How well do first-principles methods describe C6H4BrNO2Pb (C2/c)?

Volume: experiment: 13.16 Å³/atom (296 K, diffraction) | calculated: r²SCAN+rVV10 12.78 Å³/atom